Computed values

formula  space group  system  method  cell volume per atom [Å³ per atom]  measured
ScCa$_3$NSb$_2$  No. 71  -0.5% axial strain in the [010] direction  GGA-PBEsol  24  -
Ti3O  R32  at 6 GPa  r²SCAN  13  Ti3O (P-31c) at ambient pressure: volume = 13.72 Å³/atom (diffraction)